Computed values

We ran r2SCAN on β-CaB4O7 and found that its cell volume per atom is 8.1 Å³/atom.
We ran HSE06 on CsHgCl3 (P4/mbm) and found that its cell volume per atom is 32.8 Å³/atom. Measurements on CsHgCl3 (P21/c) find a volume of 31.11 Å³/atom (diffraction).
We ran r2SCAN+rVV10 on AgAlO2 (P63/mmc) and found that its cell volume per atom is 10.9 Å³/atom. As measured, it has a volume of 11.09 Å³/atom (diffraction).
We ran r2SCAN on CoNiP (P4/nmm) and found that its cell volume per atom is 10.7 Å³/atom.